Simulation summary

At the HSEsol level, Pb₃CdS₄ in Pmm2, No. 25 shows a calculated Eg (direct) of 0.786 eV. According to r2SCAN, Ti₆MoWFe₄ in I4/mmm, No. 139 has a volume per atom of 13.8 Å³ per atom. When KCuC2 (P42/mmc) is measured, the volume is 22.92 Å³/atom (diffraction). At the r2SCAN level, KCuC₂ in P4/mmm, No. 123 shows a volume per atom of 22.3 Å³ per atom. At the LDA level, GeSi₆C₃ in R3m, No. 160 shows a calculated electronic band gap of 0.00 eV. At the TPSS level, Si₅C₃ in P4̄m2, No. 115 (at 6 GPa) shows a volume per atom of 11.4 Å³ per atom. At the GW (G₀W₀@r2SCAN) level, BaSrAg₂O₈ in P1, No. 1 (on the lattice of BaSrCu2O8) shows a calculated Eg (direct) of 2.111 eV. According to PBEsol, Zn₄Hg₃Se₃Te₄ in R3m, No. 160 (-1% biaxial strain in the (0001) plane) has a strain-induced change in total energy of 1.568 meV/atom and a half-trace of the in-plane stress tensor (compression negative) of -0.838 GPa. As measured, PbZrO3 (Pbam) has a density of 8.3 g/cm³. At the HSE06 level, lead zirconate (PbZrO₃) in P2₁/m, No. 11 shows a lattice parameter a of 5.624 Å, a b lattice parameter of 3.478 Å, a c lattice constant of 7.178 Å, a ρ_calc of 8.250 g cm⁻³, a ⟨dNN⟩ of 2.117 Å and a conventional unit cell angle β of 96.69 degrees. According to PET-OMAD-S (machine-learned potential), PbHg₄S₃Se₂ in I4mm, No. 107 has a C44 of 16.52 GPa, a Poisson's ratio (Hill) of 0.344, a longitudinal acoustic velocity (polycrystalline average) of 3.120 km s⁻¹, a transverse sound velocity vt of the polycrystalline aggregate of 1.521 km s⁻¹ and a Debye temperature from elastic wave velocities of 180.2 K. According to PBEsol, TaMnIrNi in Pmmm, No. 47 has a modulus of elasticity (Hill average) of 328.3 GPa, a Poisson's ratio (Hill) of 0.269, a longitudinal acoustic velocity (polycrystalline average) of 5.160 km s⁻¹, a transverse sound velocity vt of the polycrystalline aggregate of 2.901 km s⁻¹ and a Debye temperature from elastic wave velocities of 407.2 K. At the PET-OMat-S (machine-learned potential) level, Zr₃Pd₅ in P4/mmm, No. 123 (+1.5% uniaxial strain along [110]) shows a volume per atom of 18.0 Å³ per atom. According to SevenNet-l3i5 (machine-learned potential), Pd₃In in Pm3̄m, No. 221 has a volume per atom of 16.6 Å³ per atom. When Ar (solid, Fm-3m) at ambient pressure is measured, the electron mass is 0.45 m_e (from Wannier series of methyl iodide impurity, impurity absorption spectra). According to rVV10, fcc Ar in Fm-3m (at 3 GPa) has a me* of 0.47 m_0. According to HSE06+D3(BJ), C₁₀H₆As₄Te₄ in Fmmm, No. 69 has a ΔEf of 0.51 eV per atom. At the WC level, RuPt₄Ni₃ in I4/mmm, No. 139 shows an average DOS within approximately ±0.2 eV of the Fermi level of 1.645 states/eV per atom, a spin polarisation in the vicinity of the Fermi level of -34.29 % and a maximum atom-resolved spin moment of 0.594 μ_B. At the SevenNet-l3i5 (machine-learned potential) level, CuMoSe₄ in P1, No. 1 (P1 order with 67% unlike pairs) (remark: doubtful: a label or description may not fit the structure that was computed) shows a volume per atom of 20.4 Å³ per atom.